DFT results

RbLaMn4As4 [C2/m] was studied in PBE (remark: doubtful), where its average DOS within approximately ±0.2 eV of the Fermi level equals 0.226 states/eV per atom.
GePdPt₇Si₇ [Pm] ((001) in-plane biaxial strain of +3%, no out-of-plane cell relaxation) was studied in PBEsol, where its average DOS within approximately ±0.4 eV of the Fermi level equals 0.266 states/eV per atom, its energy relative to the unstrained structure equals 31.88 meV/atom and its mean in-plane stress (negative in compression) equals 10.38 GPa.
Ba₂O₆TiZr [P4/mmm] (uniaxially strained by +2% along [001]) was studied in r2SCAN, where its a-axis lattice constant equals 5.759 Å, its unit cell dimension c equals 4.209 Å, its density equals 6.064 g/cm3, its mean nearest-neighbour distance equals 2.192 Å, its shortest Ba nearest-neighbour distance equals 2.879 Å and its longest center-to-vertex distance in the Ba coordination polyhedron equals 2.929 Å.
ordered Cd₀.₆Hg₀.₄Te [R3m] (ε_biax = -1% in the (100) plane) was studied in MACE-MPA-0 (machine-learned potential), where its energy relative to the unstrained structure equals 1.401 meV/atom and its mean in-plane stress (negative in compression) equals -0.614 GPa.
Within PET-OMat-S (machine-learned potential), Co₃FeMnPt₃ [R3̄m] is found to have a c44 of 76.70 GPa.
FeMnSSe [R3m] (ε_biax = -2.4% in the (101̄0) plane) was studied in PBEsol, where its out-of-plane strain normal to (101̄0) equals 2.512 %.
Within r2SCAN, AlBBaF₂O₃ [P6̄2c] (uniaxially strained by +0.75% along [0001]) is found to have a calculated E_gap of 7.18 eV. Experiment gives unstrained AlBBaF2O3 (P-62c) an optical gap of 7.52 eV (UV absorption edge).
CGe₂Pb₃ [I4̄m2] was studied in PBEsol, where its formation enthalpy equals 0.78 eV per atom.